IrLaSi₃ (I4mm, no. 107), -1.5% biaxial strain in the (110) plane
functional: r²SCAN
remark: without LO-TO splitting
ω_max(Γ): 395 cm^-1

NiMoSi (F-43m, no. 216)
functional: r²SCAN
remark: without LO-TO splitting
ω_max(Γ): 292 cm^-1

BiSbSeTe2, sheet
functional: PET-OMat-S (machine-learned potential)
remark: without LO-TO splitting
ω_max(Γ): 175 cm^-1

Cu₂Zn (I4/mmm, no. 139), +2% biaxial strain in the (001) plane
functional: PET-MAD-S 1.6 (machine-learned potential)
remark: without LO-TO splitting
ω_max(Γ): 201 cm^-1

KBr (F-43m, no. 216)
functional: GGA-PBEsol
remark: without LO-TO splitting
ω_max(Γ): 122 cm^-1
measured: KBr (Fm-3m): highest zone-centre phonon = 115 cm⁻¹ (film, far-infrared transmission)

rock-salt NaCl (Fm-3m), on the lattice of AgCl
functional: revPBE
remark: without LO-TO splitting
ω_max(Γ): 155 cm^-1
measured: NaCl (Fm-3m): highest zone-centre phonon = 164 cm⁻¹ (film, far-infrared transmission)

ZnCdMgS₃ (P3m1, no. 156)
functional: GGA-PBE
remark: without LO-TO splitting
ω_max(Γ): 390 cm^-1

CdK₄P₂ (R-3m, no. 166), +1.6% uniaxial strain along [11-20]
functional: r²SCAN
remark: without LO-TO splitting
ω_max(Γ): 345 cm^-1
measured: unstrained CdK4P2 (R-3m): highest zone-centre phonon = 355 cm⁻¹ (powder, far-infrared absorption)

SnMgLi (P6₃/mmc, no. 194)
functional: PET-OMAD-S (machine-learned potential)
remark: without LO-TO splitting
ω_max(Γ): 295 cm^-1

TaMnC (I-4m2)
functional: PET-OMat-S (machine-learned potential)
remark: not the ground state; without LO-TO splitting
ω_max(Γ): 793 cm^-1

ordered Sn₀.₅Si₀.₅O₂ (Cmmm, no. 65), +2% biaxial strain in the (001) plane
functional: CHGNet 0.3.0 (machine-learned potential)
remark: without LO-TO splitting
ω_max(Γ): 769 cm^-1

AlBAs₂ (R3m, no. 160), on the lattice of GaBAs2
functional: GGA-PBEsol
remark: without LO-TO splitting
ω_max(Γ): 643 cm^-1

wurtzite AlSb
functional: PET-MAD-S 1.6+D3(BJ) (machine-learned potential)
remark: without LO-TO splitting
ω_max(Γ): 332 cm^-1
measured: AlSb (F-43m): highest zone-centre phonon = 319 cm⁻¹ (infrared reststrahlen reflectivity)

alpha-PbO2-type SnO2 (Pbcn)
functional: GGA-PBEsol
remark: without LO-TO splitting
ω_max(Γ): 713 cm^-1
measured: SnO2 (rutile, P42/mnm): highest zone-centre phonon = 777 cm⁻¹ (single crystal, B2g mode)

rhombohedral Al4C3 (R-3m), +1.5% biaxial strain in the (0001) plane
functional: GGA-PBEsol
remark: without LO-TO splitting
ω_max(Γ): 860 cm^-1
measured: unstrained Al4C3 (R-3m): highest zone-centre phonon = 864.4 cm⁻¹ (powder, Raman)

HfSrS₃ (Pm-3m, no. 221)
functional: MACE-MPA-0 (machine-learned potential)
remark: without LO-TO splitting
ω_max(Γ): 343 cm^-1